1. Sn2CN4 [Aea2]: DD-RSH-CAM calculated electronic band gap 3.90 eV
2. scheelite-type YAsO4: DFT-PBEsol cell volume per atom 11.6 Å³/atom [experimental value: YAsO4 (I41/amd): volume = 12.40 Å³/atom (diffraction)]
3. Cs2KNaOI2 [Immm]: r²SCAN+D3(BJ) E_form -1.64 eV per atom
4. Ra3SrS4 [Cmmm]: DFT-HSE06 calculated electronic band gap 3.23 eV
5. LuTi2Ga4 [I4/mmm]: r²SCAN+SOC density of states within about 0.4 eV of the Fermi energy 0.712 states/eV per atom
6. Cs2CdO2 [I4/mmm]: DFT-PBEsol (remark: doubtful) harmonic mean of the directional hole effective masses 1.725 mₑ
7. MgCd5Se4Te2 [P3m1]: DFT-PBEsol cell volume per atom 29.8 Å³/atom
8. In4AlPAs4 [Imm2], under 4.5 GPa: r²SCAN+rVV10 cell volume per atom 24.9 Å³/atom
9. Ta2NbV3C3 [P3m1]: DFT-PBEsol elastic stiffness c44 69.19 GPa, VRH Poisson's ratio 0.314, polycrystalline longitudinal sound velocity 6.252 km s⁻¹, vt (polycrystal) 3.256 km s⁻¹, Debye temperature ΘD from the average sound velocity 471.3 K
10. MoO3 [R-3c]: MS-PBEl (remark: doubtful: it includes the strain energy of another functional's geometry) E_form -1.72 eV per atom [experimental value: MoO3 (Pnma): formation enthalpy = -180 kcal/mol]
11. Co2PtAl3 [P4/mmm]: MACE-MPA-0 (machine-learned potential) (remark: doubtful: it relaxed to a cell whose proportions differ from the given one's by over 8%) bulk elastic modulus 194 GPa
12. Hf2Si3C5 [Imm2]: PET-OMat-S (machine-learned potential) (remark: without LO-TO splitting) highest Γ-point phonon frequency 894 cm⁻¹
13. LaPtAs [I4_1md], (110) plane strained biaxially by +3%: DFT-r2SCAN cell volume per atom 23.4 Å³/atom
14. Sc3S2 [R-3m], uniaxial strain ε = +1.2% along [0001]: DFT-r2SCAN density of states within about 0.2 eV of the Fermi energy 0.857 states/eV per atom, unscreened plasma energy averaged over polarisation directions 2.350 eV, ħω_p,ab 2.180 eV, unscreened plasma frequency along c 2.658 eV, orientationally averaged ρλ figure of merit 22.04 10⁻¹⁶ Ω m², ρλ figure of merit for basal-plane transport 24.03 10⁻¹⁶ Ω m²
15. NaHS [C2]: DFT-PBEsol lattice parameter along the a axis 5.919 Å, b 6.013 Å, c lattice constant 7.335 Å, mass density 1.427 g/cm^3, mean NN distance 1.839 Å, β (conventional cell) 91.08 deg [experimental value: NaHS (R-3m): density = 1.79 g/cm³ (298 K)]
16. TaGe2 [I4/mcm]: AM05 E_form -0.06 eV per atom